Simulation summary

Task: estimate the PET-OMat-S+D3(BJ) (machine-learned potential) result for an ultrathin sheet of trigonal InGaSe₂ [No. 156] (2L).
Answer: cleavage energy Ecl 0.33 J/m^2

Q: What does DFT (PBEsol) give for the orthorhombic ZrO₂(001) surface [No. 62] (slab thickness = 4.8 Å)?
A: The IP is 5.95 eV.

Task: estimate the DFT (PBEsol) result for fcc Ir [No. 225].
Answer: volume per atom 14.0 Å³ per atom
When it is measured, the volume is 14.15 Å³/atom (diffraction).

Task: estimate the DFT (PBEsol) result for a sheet of Si3H (with Br for the outermost H).
Answer: avg. NN distance rNN 2.284 angstrom, z_max − z_min of the atomic positions 11.52 angstrom and nearest-neighbour distance from a substitution site to the rest of the slab 2.225 angstrom

Task: estimate the r2SCAN meta-GGA result for a bismuth substitutional on strontium (BiSr) in cubic SrTiO₃ (substitution level 1/8).
Answer: cell length a 3.914 angstrom, average of the 12 shortest interatomic distances from the doping site 2.726 angstrom and change in average atomic volume 0.072 %

Task: estimate the DFT (PBEsol) result for the (11-20) surface of AgAl [R-3m] (5.8 Å film).
Answer: avg. NN distance rNN 2.634 angstrom, geometric slab thickness excluding atomic radii 4.221 angstrom and shortest interatomic contact 2.619 angstrom

Task: estimate the HSEsol result for a carbon substitutional on nitrogen (CN) (next to 6 Al) in cubic Al₃InN₄ [No. 221] (dopant: C, 12.5%).
Answer: calculated HOMO-LUMO energy gap ΔEHL 0.000 eV

Q: What does DFT (PBEsol) give for a neutral manganese-on-tellurium antisite (MnTe) in orthorhombic MnTe [No. 36] (32 atoms per supercell)?
A: The mean radial displacement of the defect's first coordination shell (positive outward) is -0.862 angstrom and the maximum host-atom displacement Δr_max is 0.926 angstrom.